Calculated properties

When trigonal YbMg₂Sb₂ [P-3m1, #164] is calculated with HSE03 (remark: 4f levels left out), the calculated lowest direct bandgap is 1.859 eV.

When Pb(Bi) in a sheet of GeBiInTe₄ (under +1% of biaxial strain in its plane, 1 in 4) is calculated with r2SCAN+rVV10 (remark: doubtful), the vacuum work function is 5.29 eV.

We ran HSE06@PBE on a (001)-oriented surface of monoclinic MgGeO₃ [C2/m, #12] (11.9 Å film) and found that its calculated lowest direct bandgap is 4.280 eV. In the lab, bulk MgGeO3 (Pbca) shows an optical gap of 5.68 eV (polycrystal, 295 K, diffuse reflectance).

We ran TPSS on trigonal InAlN₂ [P3m1, #156] and found that its V/N is 13.1 Å³/atom.

When neutral V(Ce) in orthorhombic Th₂CeO₆ [Immm, #71] (36-atom cell, from the pure elements) is calculated with GGA-PBEsol, the ΔEf is 17.07 eV.

We ran PW91 on Pb3S2Se [P-3m1] (remark: doubtful) and found that its directional harmonic mean hole mass ⟨1/mh*⟩⁻¹ is 0.138 m0.

We ran PET-OMat-S (machine-learned potential) on Sn3GeHf2N8 [Pm] and found that its V/N is 16.3 Å³/atom.

When a (100)-oriented surface of orthorhombic CdZn₄SSe₄ [Imm2, #44] (8.0 Å film) is calculated with GGA-PBEsol, the specific surface energy is 0.40 J/m2.

When a 2D sheet of CdCl2-type NiI₂ (1 layer) is calculated with GGA-PBEsol (remark: not the ground state), the net magnetic moment μ is 0.67 μ_B/atom.

When a 2D sheet of In₃GaSe₃S is calculated with vdW-DF-cx, the electron affinity χ is 4.61 eV.

We ran r²SCAN on Cd(Na) (site 1 of 3) in orthorhombic Na₄TiP₂O₉ [Cmme, #67] (1 in 8) and found that its M_tot per cell is 1 μ_B and its max. atomic spin moment ms is 0.366 μ_B.

We ran PET-MAD-S 1.6 (machine-learned potential) on a (010)-oriented surface of monoclinic Ge₂Sb₂Te₅ [Cm, #8] (9.0 Å film) and found that its specific surface energy is 0.21 J/m2.

When a neutral Rh-on-Cu antisite (site 1 of 2) in IrRhCu6 [P-6m2] (24-atom cell) is calculated with GGA-PBEsol, the average displacement of first-nearest-neighbor atoms away from the defect site is 0.019 Å and the maximum host-atom displacement is 0.039 Å.

When Ge2SiN4 [Pm] is calculated with GGA-PBEsol, the average nearest-neighbor distance around Si (CN = 4) is 1.760 Å.

When the (11-20) surface of CaZn2AsSb [P3m1] (4.3 Å film) is calculated with GGA-PBEsol, the electron affinity χ is 3.13 eV.

When a 2D sheet of trigonal CdSiS₃ [P3m1, #156] (1 layer) is calculated with GGA-PBEsol, the Fermi-level density of states is 0.320 states/eV per atom.

We ran r²SCAN on cubic TlAs [F-43m, #216] (remark: doubtful: it includes the strain energy of another functional's geometry) and found that its ΔEf is 0.06 eV/atom.

We ran GGA-PBEsol on Zn(Ni) in orthorhombic Fe₂Ni [Immm, #71] (1 in 9) and found that its unit-cell parameter a is 2.509 Å, its unit-cell parameter b is 3.408 Å, its c lattice constant is 7.803 Å, its mean dopant–neighbour distance over the 12 closest atoms is 2.525 Å and its relative change in volume per atom is 0.551 %.

We ran GGA-PBEsol on the (11-20) surface of Zn5S3Se2 [R3m] (5.8 Å film) and found that its ionization potential is 6.01 eV.

When In2O3 [Pbca] is calculated with rev-vdW-DF2, the calculated largest energy gap near the Fermi level is 0.845 eV and the calculated energy separation between the highest filled and lowest empty states is 0.845 eV. As measured, In2O3 (Ia-3) has an optical gap of 3.7 eV.

When Sb substituting for Si in Pt5InSi [P4/mmm] (1 in 4) is calculated with GGA-PBEsol (remark: doubtful: it includes the strain energy of another functional's geometry), the substitutional energy is 2.33 eV.

We ran GGA-PBE on monoclinic Li₄Ga₂AlInO₈ [C2, #5] and found that its calculated density is 3.807 g/cm³, its mean nearest-neighbour distance is 1.878 Å, its unit-cell parameter a is 7.635 Å, its unit-cell parameter b is 7.685 Å, its c lattice constant is 6.498 Å and its conventional unit cell angle β is 90.56 degrees.

We ran PBE+D3(BJ) on Al(Si) (site 1 of 2) in monoclinic SnSi₃O₈ [C2, #5] (1 in 6) and found that its M_tot per cell is 1 μ_B and its max. atomic spin moment ms is 0.096 μ_B.

We ran rVV10 on neutral Cᵢ in trigonal WRuN₂ [P3m1, #156] (32-atom cell, from the pure elements) (remark: doubtful: it includes the strain energy of another functional's geometry) and found that its ΔEf is 5.76 eV.

When a (11-20)-oriented surface of trigonal InGaAlAs₃ [P3m1, #156] (8.2 Å film) is calculated with HSEsol, the calculated VBM–CBM gap is 1.68 eV.

We ran r2SCAN+D3(BJ)-ATM on rhombohedral TiGePTe₂ [R3m, #160] and found that its ΔEf is -0.38 eV/atom.

When a 2D sheet of 4H-GaSe (1 layer) is calculated with PBE+D4, the cleaving energy is 0.35 J/m2.

We ran optB88-vdW on Ta(Nb) in trigonal NbSnS₂Se₂ [P3m1, #156] (1 in 4) and found that its density of states within about 0.4 eV of the Fermi energy is 0.388 states/eV per atom.

When a (10-10)-oriented surface of hexagonal MnBi [P6₃/mmc, #194] (7.5 Å film) is calculated with GGA-PBE, the vacuum work function is 4.33 eV.

We ran HSE06@PBE on a (100)-oriented surface of tetragonal HfO₂ (3.5 Å film) and found that its electron affinity χ is 1.52 eV. Measurements on HfO2 (phase not stated) find an electron affinity of 2.5 eV.

We ran revPBE on a (001)-oriented surface of orthorhombic WMo₂Si₆ [C222, #21] (13.2 Å film) and found that its vacuum work function is 4.32 eV.

We ran GGA-PBEsol on rhombohedral Cd₂PCl [R3m, #160] and found that its unit-cell parameter a is 4.272 Å, its c lattice constant is 20.52 Å, its calculated density is 4.473 g/cm³, its mean nearest-neighbour distance is 2.519 Å and its minimum distance between any two atoms is 2.437 Å.